Calculated properties

crystal, symmetry, system, theory, remark, result, lab value
cubic Cd2 Hf1, "Fd-3m, no. 227", -, PBEsol, -, cell volume per atom 20.2 Å³/atom, -
sulvanite Cu3VS4, "P-43m, no. 215", -, WC, -, conduction-band effective mass 1.65 m0, -
PbSnO3, P4mm, on the lattice of PbTiO3, PBEsol, -, theoretical band gap 1.82 eV, "unstrained PbSnO3 (Fd-3m): band gap 2.8 eV (powder, UV-vis diffuse reflectance)"
monoclinic In1 Te1, "C2/m, no. 12", -, PBE+D3(BJ), -, relative energy E_rel (reference: R3m structure) -2.46 meV/atom, -
tetragonal CsO2, I4/mmm, at 2 GPa, PBEsol, without LO-TO splitting, highest-frequency Γ mode without LO–TO splitting 1197 cm⁻¹, "CsO2 (I4/mmm) at ambient pressure: highest zone-centre phonon 1134 cm⁻¹ (powder, 295 K, Raman)"
monoclinic Nb1 Ru2 Si2 Zr1, "Pm, no. 6", -, r2SCAN, -, cell volume per atom 15.3 Å³/atom, -
RuCoSi4, R-3m, -, MACE-MPA-0 (machine-learned potential), doubtful: it relaxed to a cell whose proportions differ from the given one's by over 8%, ΔHf -0.36 eV per atom, -
rhombohedral ordered InP0.5As0.5, "R3m, no. 160", -, PBE, -, lowest ω_opt(Γ) (< 0 if imaginary) 48.12 cm⁻¹, -
Zr3Ti3In2C2, Pmmm, -, LAK, -, theoretical band gap 0.00 eV, -
monoclinic La1 O3 Y1, "Cm, no. 8", "+2% (001) biaxial strain, out-of-plane dimension fixed", LDA, -, strain energy 11.56 meV/atom; direction-averaged in-plane stress σip (positive for tension) 6.365 GPa, -
tetragonal Ba2 F2 Ga1 O4 Sc1, "I4/mmm, no. 139", -1% (110) biaxial strain, MACE-MPA-0 (machine-learned potential), -, cell volume per atom 14.1 Å³/atom, -
trigonal C2 Si1 Ta1 V2, "P3m1, no. 156", -, PBEsol, -, density of states N(E) averaged over approximately EF ± 0.4 eV 0.635 states/eV per atom, -
monoclinic Ga3 Se2 Te1, "Cm, no. 8", -3.6% (001) biaxial strain, MACE-MPA-0+D3(BJ) (machine-learned potential), -, cell volume per atom 24.7 Å³/atom, -
trigonal Co1 Cu1, "P3m1, no. 156", -, PBE, -, density of states N(E) averaged over approximately EF ± 0.2 eV 0.699 states/eV per atom; spin polarisation near the Fermi level -52.72 %; largest local spin magnetic moment μ_spin 1.646 Bohr magnetons, -
ScInN2, P4/mmm, -, revPBE, doubtful: it includes the strain energy of another functional's geometry, total-energy difference E − E(ordered Amm2) 16.94 meV/atom, -
tetragonal O4 Sc1 Ta1, "P-4m2, no. 115", -, SevenNet-0 (machine-learned potential), -, cell volume per atom 10.7 Å³/atom, -
monoclinic ordered Mg0.5Zn0.5MoO4, "P2, no. 3", -, PBE, -, conduction-band effective mass 1.40 m0, -
B20 RuSi, -, -, SevenNet-l3i5 (machine-learned potential), -, Hill shear modulus 57.76 GPa; modulus of elasticity (Hill average) 150.2 GPa; C11 158.6 GPa; C12 108.3 GPa; C44 99.78 GPa; VRH Poisson's ratio 0.300, -
orthorhombic F2 Pb1, "P212121, no. 19", -, rSCAN, -, theoretical Eg^dir 4.748 eV, "F2 Pb1 (Fm-3m): band gap 5.84 eV (298 K, reflectance)"
trigonal Co1 Ge2 Mn1 Ru2, "P3m1, no. 156", -, PBEsol, -, density 9.997 g cm⁻³; average nearest-neighbor distance 2.493 Å; cell length a 4.133 Å; cell length c 5.180 Å; avg. NN distance at the Ru site (14 neighbors) 2.727 Å, -
monoclinic Ge1 O6 S2, "P21/c, no. 14", at the lattice parameters of GeSe2O6, r2SCAN, -, average nearest-neighbor distance 1.592 Å; avg. NN distance at the S site (3 neighbors) 1.556 Å, -
Se4 Sn1 V1, -, 2D slab, PW91, -, net magnetization 0.15 μB per atom, -
trigonal Al1 Au1 O2, "P3m1, no. 156", -, MS2, -, mean Fermi velocity ⟨vF⟩ 1.483 10⁵ m/s, -
PtPd3Si4, Pm, +1.2% biaxial strain in the (010) plane, AM05, -, density of states N(E) averaged over approximately EF ± 0.2 eV 0.264 states/eV per atom, -
tetragonal K1 Mn1 O2, "I-4, no. 82", at the lattice parameters of KCoO2, LDA, -, net magnetization 0.00 μB per atom, -
rhombohedral ordered In0.5GaAl0.5S3, "R3, no. 146", -, MACE-MPA-0 (machine-learned potential), -, Hill shear modulus 21.02 GPa; modulus of elasticity (Hill average) 57.92 GPa; C11 129.0 GPa; C12 76.28 GPa; C13 44.04 GPa; C33 128.6 GPa, -
rhombohedral Cd1 Pb1 Se1 Te1, "R3m, no. 160", uniaxially strained by -3% along [11-20], HSE06, -, theoretical Eg^dir 1.384 eV, -
OsAs2, Pnnm, on the lattice of FeAs2, r2SCAN, -, Hill shear modulus 169.7 GPa; modulus of elasticity (Hill average) 432.1 GPa; VRH Poisson's ratio 0.273; vL (polycrystal) 6.582 km/s; transverse sound velocity vt of the polycrystalline aggregate 3.677 km/s, -
rhombohedral Nb1 Te2, "R3m, no. 160", at 8 gigapascals, r2SCAN, -, density of states N(E) averaged over approximately EF ± 0.2 eV 0.812 states/eV per atom; mean Fermi velocity ⟨vF⟩ 2.829 10⁵ m/s, -
orthorhombic Mo1 Nb1 Si6 W1, "Fmm2, no. 42", -, PET-MAD-S 1.6 (machine-learned potential), -, cell volume per atom 13.7 Å³/atom, -
orthorhombic ordered Sn0.25Ge0.125Si0.625, "Cmm2, no. 35", -, GFN1-xTB (tight binding), -, cell volume per atom 23.6 Å³/atom, -
Si-I, -, -, vdW-DF2, -, cell volume per atom 21.8 Å³/atom, volume 20.02 Å³/atom (diffraction)